Calculated properties

## N11 Zr10 (#164)
r²SCAN results
total magnetic moment per atom: 0.0 Bohr magnetons per atom

## Ag4 As1 Hg4 O16 V3 (#36)
r²SCAN results
total magnetic moment per atom: 0.0 Bohr magnetons per atom

## F20 Nb6 Sr3 (#164)
r²SCAN results
enthalpy of formation: -3.3 eV per atom

## Mn6Co5Ga (Cmmm)
r²SCAN results
maximum magnetic moment on an individual atom: 3.30 μ_B
Js: 2.15 T
Fermi-level spin polarization magnitude: 48 %
energy gain of the FM state over the most stable alternative spin configuration: 71 meV per magnetic atom

## Mn3CoAs3 (Pnma), (012) surface
r²SCAN results
γ_surf: 0.8 J m-2

## Nb3Te2Br4 (P-1)
r2SCAN+D4 results
enthalpy of formation: -0.8 eV per atom

## N4 Sc1 V1 Zr2 (#139), compare: mixture
LDA against the same mixture relaxed again results
ΔE_LDA vs. competing-phase mixture: 135 meV/atom

## Au2 C3 V4 (#164)
r²SCAN results
theoretical density: 10.27 g/cm³
formation energy ΔEcp relative to the most competing phases: 39 meV/atom
density of states at the Fermi energy: 0.51 per eV per atom

## Ti4Fe9Ga3 (Pm-3m)
r²SCAN results
K0: 134 GPa

## SrCaRu2Al2B (I4mm)
r²SCAN results
enthalpy of formation: -0.5 eV per atom

## Cd3 F4 Hg1 O2 (#73)
r2SCAN+rVV10 results
theoretical density: 7.11 g/cm³
formation energy ΔEcp relative to the most competing phases: 41 meV/atom
cohesive energy per atom: 3.23 eV per atom

## Cs2Ga2Te5 (C2/c)
GGA-PBEsol results
volume per atom: 40 A^3/atom

## VSiO4 (Cmcm)
r2SCAN+U results
theoretical energy band gap: 1.9 eV

## Ca4 N4 Ti1 (#2)
r²SCAN results
volume per atom: 16 A^3/atom
lab value: volume = 15.77 Å³/atom (diffraction)

## FeReO5 (Cc)
r2SCAN+U+rVV10 results
theoretical density: 5.13 g/cm³

## Ag1 Li1 Te4 Y2 (#81)
HSE results
theoretical energy band gap: 1.4 eV